With r2SCAN+D3(BJ), we obtain for a sheet of monoclinic Ga2SSe in Cm, no. 8 (2 ML) a computed energy gap of 2.17 eV.
Calculations on the (010) surface of InTe in C2/m (4.5 Å film) with HSEsol yield a computed energy gap of 1.26 eV. Experimentally, bulk InTe (I4/mcm) has a band gap of 0.22 eV (polycrystal, optical absorption).
With r2SCAN meta-GGA, we obtain for D019 Cd3Mg(0001) in P63/mmc, no. 194 (10.1 Å thick film) a computed energy gap of 0.00 eV. Experiment gives bulk Cd3Mg (DO_19, P63/mmc) a band gap of 0 eV (a metal, no gap).
Calculations on the (110) surface of LiSn in P2/m (10.8 Å film) with DFT-LDA yield a computed energy gap of 0.00 eV. Measurements on bulk LiSn (P2/m) find a band gap of 0 eV (metallic, no gap).
Calculations on tetragonal GeO4Sn in P-421m, no. 113 with PBE0@PBE yield a computed energy gap of 3.54 eV.
With PBE+D3(BJ), we obtain for Al2InGa9Se3S9 in P31m a computed energy gap of 1.44 eV.
Calculations on the (110) facet of carobbiite (potassium fluoride) (3.8 Å thick film) with HSE06@PBE yield a computed energy gap of 6.79 eV. When bulk KF (rock salt, Fm-3m) is measured, the band gap is 10.8 eV (mostly low-temperature values).
With DFT (PBEsol), we obtain for hexagonal PtSiV(10-10) in P63/mmc, no. 194 (3.6 Å thick film) a computed energy gap of 0.00 eV.
With HSE06@PBE, we obtain for a (110) film of cadmium telluride (t ≈ 9 Å, outermost Te atoms replaced with Se) a computed energy gap of 1.84 eV.
With r2SCAN meta-GGA, we obtain for monoclinic HfTi2(100) in C2/m, no. 12 (7.3 Å thick film) a computed energy gap of 0.00 eV.
Calculations on monoclinic BaLa2O6Zr in P21/c, no. 14 with DFT (PBE) yield a computed energy gap of 2.47 eV.
With DFT (PBEsol), we obtain for monoclinic AlBP2(010) in Cm, no. 8 (5.0 Å thick film) a computed energy gap of 0.00 eV.